First-principles data

Compound, Symmetry, Method, Result, expt.
ilmenite-type magnesium metastannate, -, MACE-MPA-0 (machine-learned potential), elastic constant C44 66.80 GPa, -
CdZn2Se3, "P3m1, no. 156", SevenNet-l3i5 (machine-learned potential), elastic constant C44 14.73 GPa, -
ordered Hf0.8Zr0.2Se2, "P-3m1, no. 164", MACE-MPA-0+D3(BJ) (machine-learned potential), elastic constant C44 12.64 GPa, -
rock-salt zirconium nitride, -, optB88-vdW, elastic constant C44 112.3 GPa; Poisson's ratio (Hill average) 0.252; longitudinal speed of sound in a polycrystal 7.809 km/s; transverse speed of sound in a polycrystal 4.499 km/s; elastic Debye temperature 645.6 K, "C44 = 138 GPa (295 K, neutron scattering), Poisson's ratio = 0.25, Debye temperature = 515 K (B1, calorimetric, computed per mole of metal atoms only, low-temperature specific heat)"